First-principles data

When Ca1 Mn1 Sb2 Zn1 (P$\bar{3}$m1) is calculated with r2SCAN, the formation energy per atom is -0.60 eV per atom. We ran PBEsol on As4 Rh6 Th1 (P$\bar{6}$m2) and found that its mass density is 11.14 g/cm³ and its electronic DOS g(E$_{F}$) is 0.49 per eV per atom. We ran r2SCAN+U+rVV10 on Ag1 Br2 Fe1 O1 (Pca2$_{1}$) and found that its V/N is 22.6 Å3/atom. We ran r2SCAN+rVV10 on La2 Li1 O6 Ru1 (R$\bar{3}$) and found that its magnetic moment is 0.00 μ_B/atom. When As2 Cs1 La1 Li2 (P$\bar{3}$m1) is calculated with HSE06, the theoretical E$_{g}$ (direct) is 1.51 eV. When chalcopyrite MgSnSb$_{2}$ is calculated with PBE, the magnetic moment is 0.00 μ_B/atom. Measurements on NaH2PO4 (P21/c) find a volume of 10.36 Å³/atom (30 K, diffraction). We ran r2SCAN+rVV10 on NaH$_{2}$PO$_{4}$ (sodium dihydrogen orthophosphate) (Cc) and found that its V/N is 9.6 Å3/atom. We ran PBE on Cu1 Mn1 S2 (Pna2$_{1}$) (no spin) and found that its formation energy per atom is -0.28 eV per atom. We ran PBE on Sr2Pt2In (C2/c) and found that its formation energy per atom is -0.82 eV per atom. We ran r2SCAN on Au3 Ir1 Zn4 (R3) and found that its magnetic moment is 0.00 μ_B/atom. When Sr$_{2}$GeO$_{4}$ (strontium orthogermanate) (P2$_{1}$/m) is calculated with PBE, the formation energy per atom is -2.47 eV per atom. When H5 Na1 Ta2 W3 (P4/mmm) is calculated with r2SCAN, the magnetic moment is 0.00 μ_B/atom. When Cu1 Li1 O2 (P2$_{1}$/c) is calculated with r2SCAN, the V/N is 9.2 Å3/atom. When As1 At1 I2 Ra3 (Pmmm) is calculated with r2SCAN, the magnetic moment is 0.00 μ_B/atom. We ran HSE06 on B2 Ge1 Mg1 O6 (R$\bar{3}$) and found that its theoretical bandgap energy is 6.60 eV. When Hg1 Sn1 Sr1 (P6$_{3}$/mmc) is calculated with r2SCAN+rVV10, the mass density is 7.51 g/cm³, the formation energy with respect to competing phases is 20 meV/atom, the cohesive energy E$_{c}$ is 2.70 eV per atom and the electronic DOS g(E$_{F}$) is 0.08 per eV per atom. When CaIrO3-type sodium magnesium trifluoride is calculated with HSE06, the magnetic moment is 0.00 μ_B/atom. As measured, O2 Sb2 Se3 Sr2 (P21/c) has a band gap of 1.72 eV (powder, diffuse reflectance). When O2 Sb2 Se3 Sr2 (C2/c) is calculated with r2SCAN, the theoretical bandgap energy is 1.77 eV. When Ag4 Pb1 Sn1 Te4 (P$\bar{3}$m1) is calculated with HSEsol, the theoretical bandgap energy is 0.86 eV. Measurements on Bi1 Cd1 Cl1 S2 (Pnma) find a volume of 23.76 Å³/atom (293 K, diffraction). When Bi1 Cd1 Cl1 S2 (Pnma) is calculated with r2SCAN+rVV10, the V/N is 23.6 Å3/atom. We ran r2SCAN on Eu2 Nb2 O7 (Fd$\bar{3}$m) and found that its largest local moment is 6.43 Bohr magnetons, its magnetic polarization J is 1.10 T, its absolute spin polarisation at the Fermi level is 100 % and its energetic preference for ferromagnetism over the lowest-lying alternative ordering is 20 meV per magnetic atom. We ran r2SCAN on Na4HgAs2 (R-3m) and found that its magnetic moment is 0.00 μ_B/atom. When NiMnAc2O6 (Fm-3m) (transition: Curie) is calculated with r2SCAN+U fit to orders, Monte Carlo, the T$_{C}$ (energy-mapping method) is 348 K. When Ti3Pt3BeSb2 (P3m1) is calculated with r2SCAN, the formation energy with respect to competing phases is 82 meV/atom.